Compound & Symmetry & Case & Functional & Remark & Result & experimental value \\
\hline
Sc4ZnSeS2 & P2/m & - & MACE-MPA-0 (machine-learned potential) & - & average volume per atom 18.9 Å³/atom & - \\
Mg2Ge & P31m & neutral H interstitial, 27-atom cell & SCAN & - & N(E) within ~0.4 eV of E$_F$ 0.185 states/eV per atom & - \\
In4 S7 Sc2 Te1 & Pm & - & rev-vdW-DF2 & - & average volume per atom 25.7 Å³/atom & - \\
TaIrGe & F-43m & - & HSE06 hybrid DFT & - & theoretical largest energy gap near the Fermi level 1.624 eV; theoretical energy gap between occupied and unoccupied states 1.624 eV & band gap 1.64 eV (cubic half-Heusler (LiAlSi-type), ceramic, 300 K, UV-vis diffuse reflectance) \\
NbW3Si8 & P4/mmm & neutral Si vacancy (site 2 of 4), 48-atom cell & DFT (PBEsol) & - & N(E) within ~0.4 eV of E$_F$ 0.282 states/eV per atom & - \\
C2 N1 Ti8(001) surface & C2/m & t$_{film}$ = 4.5 Å & AM05 & - & work function Φ 3.58 eV & - \\
Al6 Hf3 Nb3 Pd4 & Amm2 & - & r2SCAN meta-GGA & - & formation energy -0.41 eV per atom & - \\
La1 O3 Y1(10$\bar{1}$1) surface & P6/mmm & t$_{film}$ = 4.0 Å & DFT (PBEsol) & - & surface energy γ 0.66 J/m2 & - \\
Ir1 Ti4 Zr1(010) surface & C2/m & t$_{film}$ = 9.0 Å & r2SCAN meta-GGA & - & surface energy γ 1.91 J/m2 & - \\
Ga1 In1 Te3(100) surface & C2 & t$_{film}$ = 19.1 Å & r2SCAN meta-GGA & doubtful: the cell's symmetry or starting geometry may have kept it from a lower structure & surface energy γ 0.50 J/m2 & - \\
Ta2W3Mo2 & C2/m & Hf substituting for Ta, 1 in 8 & DFT-LDA & doubtful: it includes the strain energy of another functional's geometry & energy of substitution 0.54 eV & - \\
Cl1 F2 Ge1 Rb1(010) surface & P2$_1$/m & t$_{film}$ = 12.0 Å & HSE06 hybrid DFT & - & nearest-neighbor distance averaged over all atoms 2.135 Å; film thickness (nucleus to nucleus) 11.94 Å; separation of the closest pair of atoms 1.807 Å & - \\
Ba3 Sn4 Zn2 & C2/m & - & HSE06 hybrid DFT & - & N(E) within ~0.4 eV of E$_F$ 0.225 states/eV per atom & - \\
Ag1 Al1 Hg2 Se4(100) surface & I$\bar{4}$2m & t$_{film}$ = 9.0 Å & r2SCAN meta-GGA & - & electron affinity (EA) 4.62 eV & - \\
β-MoB(100) surface & - & t$_{film}$ = 4.7 Å & r2SCAN meta-GGA & - & N(E) within ~0.2 eV of E$_F$ 0.675 states/eV per atom & - \\
Ag2 Ga1 In1 Se2 Te2(100) surface & C2 & t$_{film}$ = 9.3 Å & DFT (PBEsol) & doubtful: the cells may differ in a second way, such as a distortion that only some of them made, so their differences needn't come from the stated change & VBM depth below vacuum 5.26 eV & - \\
Hf3 Mg1 Pt2(010) surface & Pmc2$_1$ & t$_{film}$ = 8.0 Å & DFT (PBEsol) & - & surface energy γ 1.67 J/m2 & - \\
Ge1 Hg1 Sr2(110) surface & Fm$\bar{3}$m & t$_{film}$ = 10.9 Å & HSEsol+SOC & - & theoretical bandgap energy 0.25 eV & - \\
Pd9 Sc2 Te1 & P4/mmm & Pt substitutional on Pd (PtPd) (site 4 of 4), dopant: Pt, 5.56% & r2SCAN meta-GGA & - & unit-cell parameter a 3.981 Å; lattice parameter c 12.14 Å; average distance from the impurity site to the 12 nearest atoms 2.844 Å; relative change in volume per atom 0.154 % & - \\
Cd2 Hg2 Se1 Te3 & P$\bar{4}$m2 & - & HSE06 hybrid DFT & - & formation energy -0.47 eV per atom & - \\
Co1 P1 Rh1 & P4/nmm & - & r2SCAN meta-GGA & - & unit-cell parameter a 3.515 Å; lattice parameter c 5.708 Å & - \\
Cd3 Se5 Zn2 & Cm & - & HSE06 hybrid DFT & - & unit-cell parameter a 13.95 Å; cell length b 4.202 Å; lattice parameter c 10.35 Å; ρ$_{calc}$ 5.406 g/cc; nearest-neighbor distance averaged over all atoms 2.545 Å; interaxial angle β in the conventional cell 119.1 ° & - \\
Ge1 Hf2 & I4/mcm & Ga substitutional on Ge (GaGe), sublattice concentration 1/8 & SG4 & - & energy of substitution 0.77 eV & - \\
C4 Fe1 Mn3 & Pmm2 & - & DFT-LDA & doubtful: it includes the strain energy of another functional's geometry & formation energy 0.31 eV per atom & - \\
Br4 Cd2 Cl4 K1 Rb3 & Amm2 & - & HSE06 hybrid DFT & - & average distance between K and its 9 nearest neighbours 3.587 Å & - \\
Pd3Se & Cmcm & (110) surface, 13.6 Å film & r2SCAN+SOC & - & work function Φ 4.85 eV & - \\
F1 H2 K3 & I4/mmm & neutral K vacancy (VK) (next to 4 F and 2 H), 30 atoms per supercell, pure elements as reference & AM05 & doubtful: it includes the strain energy of another functional's geometry & formation energy E$_f$ 3.14 eV & - \\
In11 Ti5 & P4mm & Hg substitutional on In (HgIn) (site 1 of 7), sublattice concentration 1/22 & r2SCAN meta-GGA & - & energy of substitution 0.28 eV & - \\
Zr2Ni2GaSb & I-42d & (110) surface, 10.5 Å film & MACE-MPA-0 (machine-learned potential) & - & surface energy γ 1.52 J/m2 & - \\
C2 Hf3 Sn2 Zr1(11$\bar{2}$0) surface & P3m1 & t$_{film}$ = 8.3 Å & r2SCAN+D3(BJ)-ATM & doubtful: it includes the strain energy of another functional's geometry & surface energy γ 2.28 J/m2 & - \\
Cr5 W1 & C2/m & - & DFT (PBEsol) & - & elastic-constant Debye temperature T$_D$ 517.0 K & - \\
Mo5 Se8 Te2 & - & neutral Te-on-Se antisite defect (TeSe) (site 4 of 8) in a sheet, calculated in a cell of 30 atoms & r2SCAN meta-GGA & - & vertical height h between the lowest and highest atoms 3.849 Å; average outward displacement of the defect's nearest neighbors 0.005 Å; largest displacement magnitude among host-lattice atoms 0.073 Å & - \\